Compound, Space group, System, Functional, Remark, Theoretical VBM–CBM gap [eV], measured
trigonal boron arsenide, P3m1, -, GLLB-SC, -, 0.95, "BAs (zincblende, F-43m): band gap 1.83 eV (single crystal, UV-Vis transmission)"
2-MnP4, P-1, "(010) surface, 10.8 Å film", r2SCAN meta-GGA, doubtful, 0.00, "bulk MnP4 (monoclinic 8-layer (8L), C2/c): band gap 0.28 eV (single crystal, thermal gap, twice the resistivity activation energy, resistivity vs temperature)"
wurtzite magnesium telluride(10-10) slab, P6_3mc, 12.0 Å film, HSE06@PBE, -, 3.19, "bulk MgTe (β, wurtzite, P63mc): band gap 3.49 eV (direct)"
rhombohedral ScAgS2, R3m, -, GGA-PBE, -, 1.10, -
monoclinic GaAlO3(001) slab, C2/m, 5.6 Å film, HSE06@PBE, -, 3.91, "GaAlO3 (alloy, R-3c): band gap 6.45 eV (film, XPS energy-loss onset)"
c-boron nitride(110) slab, -, 3.8 Å film, GGA-PBE, -, 0.50, "bulk BN (zincblende, F-43m): band gap 6.4 eV (300 K)"
tetragonal lithium tetraiodogallate, P-4m2, -, r2SCAN+D3(BJ), -, 0.00, -
B3 magnesium oxide, -, -, PBE0@PBE, -, 5.93, "MgO (phase not stated): band gap 7.8 eV (bulk value, approximate)"
tetragonal Ti2Mo2CN, I-4m2, -, vdW-DF-C09, -, 0.00, -
wurtzite GaAs, P63mc, "(11-20) surface, 10.1 Å film", HSE06@PBE, -, 1.69, "bulk GaAs (F-43m): band gap 1.42 eV (300 K, bulk)"
double perovskite barium zinc tungstate, -, -, r2SCAN meta-GGA, -, 3.40, -
rhombohedral ordered Mg2Si0.5Ge0.5(11-20) slab, R-3m, 11.2 Å film, HSE06 hybrid DFT, -, 0.62, -